Simulation summary

WC-type MoP, ε_biax = +3% in the (11-20) plane
functional: DFT (r2SCAN)
a-axis length: 3.294 Å
cell parameter along the c axis: 3.275 Å
density ρ: 7.031 g cm⁻³
mean nearest-neighbour (NN) spacing: 2.482 Å
distance from phosphorus to the closest atom in its first coordination shell: 2.482 Å
d_max from P to its first coordination shell: 2.511 Å
expt.: unstrained MoP (P-6m2): density 7.5 g/cm³; unstrained MoP (WC type, hexagonal, P-6m2): a = 3.23, c = 3.207 Å

ZnAt2 [I-42d, No. 122]
functional: DFT (r2SCAN)
a-axis length: 6.526 Å
cell parameter along the c axis: 11.79 Å
density ρ: 6.420 g cm⁻³
mean nearest-neighbour (NN) spacing: 2.723 Å
mean nearest-neighbour (NN) distance of zinc for a coordination number of 4: 2.723 Å

GaAlB2N4 [Cm, No. 8], ε_biax = -0.8% in the (100) plane
functional: DFT (r2SCAN)
a-axis length: 10.49 Å
b-axis lattice constant: 2.820 Å
cell parameter along the c axis: 4.967 Å
density ρ: 4.410 g cm⁻³
mean nearest-neighbour (NN) spacing: 1.662 Å
distance from nitrogen to the closest atom in its first coordination shell: 1.525 Å

Ta2O5 (tantalum oxide) [Cmmm, No. 65], ε_biax = +2.4% in the (010) plane
functional: DFT (r2SCAN)
a-axis length: 3.930 Å
b-axis lattice constant: 12.86 Å
cell parameter along the c axis: 3.950 Å
density ρ: 7.353 g cm⁻³
mean nearest-neighbour (NN) spacing: 1.954 Å
distance from tantalum to the closest atom in its first coordination shell: 1.897 Å
expt.: unstrained Ta2O5 (phase not stated): density 8.2 g/cm³ (printed as specific gravity)

Bi12SnO20 [I23]
functional: DFT (r2SCAN)
a-axis length: 10.26 Å
density ρ: 9.060 g cm⁻³
mean nearest-neighbour (NN) spacing: 2.077 Å
distance from oxygen to the closest atom in its first coordination shell: 1.965 Å
d_max from O to its first coordination shell: 2.234 Å

NaNCO [R3m], at 10 GPa
functional: DFT (r2SCAN)
a-axis length: 3.213 Å
cell parameter along the c axis: 15.01 Å
density ρ: 2.412 g cm⁻³
mean nearest-neighbour (NN) spacing: 1.457 Å
distance from oxygen to the closest atom in its first coordination shell: 1.220 Å
d_max from O to its first coordination shell: 1.220 Å
expt.: NaNCO (F5_1 type, R3m) at ambient pressure: density 1.937 g/cm³; NaNCO (R3m) at ambient pressure: a = 3.576, c = 15.1 Å

V-Rh compound VRh3 [Pm-3m, No. 221]
functional: DFT (r2SCAN)
a-axis length: 3.774 Å
density ρ: 11.11 g cm⁻³
mean nearest-neighbour (NN) spacing: 2.668 Å
mean nearest-neighbour (NN) distance of rhodium for a coordination number of 12: 2.668 Å
expt.: a = 3.795 Å (L1_2)

BaTiP2S8 [P-3, No. 147], ε_biax = +3% in the (0001) plane
functional: DFT (r2SCAN)
a-axis length: 6.144 Å
cell parameter along the c axis: 8.485 Å
density ρ: 3.015 g cm⁻³
mean nearest-neighbour (NN) spacing: 2.200 Å
distance from barium to the closest atom in its first coordination shell: 3.466 Å
d_max from Ba to its first coordination shell: 3.556 Å

In4GaAsSb4 [Imm2], at 4.5 GPa
functional: DFT (r2SCAN)
a-axis length: 4.399 Å
b-axis lattice constant: 4.397 Å
cell parameter along the c axis: 31.09 Å
density ρ: 6.024 g cm⁻³
mean nearest-neighbour (NN) spacing: 2.668 Å
distance from indium to the closest atom in its first coordination shell: 2.618 Å

La3NOS2 [C2/m, No. 12]
functional: DFT (r2SCAN)
a-axis length: 15.88 Å
b-axis lattice constant: 4.091 Å
cell parameter along the c axis: 10.07 Å
density ρ: 5.237 g cm⁻³
mean nearest-neighbour (NN) spacing: 2.508 Å
lattice parameter β (conventional cell): 97.74 deg

Sc3InN4 (scandium indium nitride) [Pm-3m, No. 221], external pressure of 7.5 GPa
functional: DFT (r2SCAN)
a-axis length: 4.502 Å
density ρ: 5.564 g cm⁻³
mean nearest-neighbour (NN) spacing: 2.251 Å
distance from scandium to the closest atom in its first coordination shell: 2.251 Å
d_max from Sc to its first coordination shell: 2.251 Å
volume change: -3.371 %

tetragonal SiS2 [I-42d, No. 122]
functional: DFT (r2SCAN)
a-axis length: 5.543 Å
cell parameter along the c axis: 8.697 Å
density ρ: 2.292 g cm⁻³
mean nearest-neighbour (NN) spacing: 2.136 Å
mean nearest-neighbour (NN) distance of silicon for a coordination number of 4: 2.136 Å
expt.: a = 5.42, c = 8.718 Å (X-ray diffraction); SiS2 (Ibam): density 2020 kg/m³ (298 K)

BaMgB2O5 [C2, No. 5], ε_biax = +0.5% in the (100) plane
functional: hybrid DFT (HSE06)
a-axis length: 6.351 Å
b-axis lattice constant: 9.269 Å
cell parameter along the c axis: 4.130 Å
density ρ: 3.630 g cm⁻³
mean nearest-neighbour (NN) spacing: 1.579 Å
distance from barium to the closest atom in its first coordination shell: 2.714 Å

Nb-Au compound NbAu5 [Cmmm, No. 65], under uniaxial strain of -1.6% in the [001] direction
functional: DFT (r2SCAN)
a-axis length: 4.391 Å
b-axis lattice constant: 12.21 Å
cell parameter along the c axis: 3.942 Å
density ρ: 16.93 g cm⁻³
mean nearest-neighbour (NN) spacing: 2.806 Å
distance from gold to the closest atom in its first coordination shell: 2.804 Å

ZrSiSe [P4/nmm, No. 129]
functional: DFT (r2SCAN)
a-axis length: 3.577 Å
cell parameter along the c axis: 8.947 Å
density ρ: 5.751 g cm⁻³
mean nearest-neighbour (NN) spacing: 2.681 Å
mean nearest-neighbour (NN) distance of selenium for a coordination number of 5: 2.906 Å
expt.: a = 3.63, c = 8.36 Å (PbFCl type, X-ray diffraction), density 5.98 g/cm³ (tetragonal, X-ray density)

TlF (thallium fluoride) [P4/nmm, No. 129]
functional: r2SCAN+rVV10
a-axis length: 3.643 Å
cell parameter along the c axis: 6.131 Å
density ρ: 9.120 g cm⁻³
mean nearest-neighbour (NN) spacing: 2.421 Å
mean nearest-neighbour (NN) distance of thallium for a coordination number of 5: 2.636 Å
expt.: a = 3.783, c = 6.123 Å (diffraction); TlF (orthorhombic, Pbcm): density 8.36 g/cm³

Ta-Cu-Al compound Ta3Cu2Al3 [P3m1, No. 156]
functional: DFT (r2SCAN)
a-axis length: 4.374 Å
cell parameter along the c axis: 7.931 Å
density ρ: 9.489 g cm⁻³
mean nearest-neighbour (NN) spacing: 2.559 Å

B2 VRu [Pm-3m]
functional: DFT (r2SCAN)
a-axis length: 2.986 Å
density ρ: 9.479 g cm⁻³
mean nearest-neighbour (NN) spacing: 2.586 Å
distance from ruthenium to the closest atom in its first coordination shell: 2.586 Å
d_max from Ru to its first coordination shell: 2.586 Å
expt.: a = 3 Å (diffraction)

NaCd2GaO4 (sodium cadmium gallium oxide) [I-42m, No. 121]
functional: hybrid DFT (HSE06)
a-axis length: 5.146 Å
cell parameter along the c axis: 8.869 Å
density ρ: 5.396 g cm⁻³
mean nearest-neighbour (NN) spacing: 1.999 Å
mean nearest-neighbour (NN) distance of cadmium for a coordination number of 4: 2.189 Å

Ti-Pd compound Ti2Pd [Fmmm, No. 69]
functional: DFT (r2SCAN)
a-axis length: 4.391 Å
b-axis lattice constant: 4.387 Å
cell parameter along the c axis: 9.922 Å
density ρ: 7.026 g cm⁻³
mean nearest-neighbour (NN) spacing: 2.732 Å
mean nearest-neighbour (NN) distance of titanium for a coordination number of 14: 2.932 Å

wurtzite MgO
functional: DFT (r2SCAN)
a-axis length: 3.284 Å
cell parameter along the c axis: 5.024 Å
density ρ: 2.852 g cm⁻³
mean nearest-neighbour (NN) spacing: 1.968 Å
mean nearest-neighbour (NN) distance of magnesium for a coordination number of 4: 1.972 Å
expt.: MgO (Fm-3m): density 3570 kg/m³ (323 to 373 K)

YAu2Ge2 (yttrium gold germanide) [I4/mmm, No. 139], external pressure of 9 GPa
functional: DFT (r2SCAN)
a-axis length: 4.206 Å
cell parameter along the c axis: 10.40 Å
density ρ: 11.34 g cm⁻³
mean nearest-neighbour (NN) spacing: 2.586 Å
distance from germanium to the closest atom in its first coordination shell: 2.322 Å
d_max from Ge to its first coordination shell: 2.548 Å

3R-MoTe2
functional: r2SCAN+rVV10
a-axis length: 3.550 Å
cell parameter along the c axis: 21.37 Å
density ρ: 7.497 g cm⁻³
mean nearest-neighbour (NN) spacing: 2.724 Å
distance from molybdenum to the closest atom in its first coordination shell: 2.724 Å
d_max from Mo to its first coordination shell: 2.725 Å
expt.: MoTe2 (P63/mmc): density 7.7 g/cm³

Ga3Al2P3Sb2 [Imm2], -2% biaxial strain in the (001) plane
functional: DFT (r2SCAN)
a-axis length: 3.973 Å
b-axis lattice constant: 19.94 Å
cell parameter along the c axis: 5.797 Å
density ρ: 4.336 g cm⁻³
mean nearest-neighbour (NN) spacing: 2.403 Å
distance from antimony to the closest atom in its first coordination shell: 2.571 Å